DFT results

Q: What does r2SCAN give for 2H-barium nickelate?
A: The volume is 13.2 Å³ per atom.
In experiments on it, the volume is 13.20 Å³/atom (diffraction).

Task: estimate the r2SCAN result for DyGeRh (101) (Pnma).
Answer: adsorption energy of H2O by r2SCAN -0.96 eV, adsorption energy of NH3 by r2SCAN -1.04 eV and adsorption energy of H2O less that of NH3 by r2SCAN 0.080 eV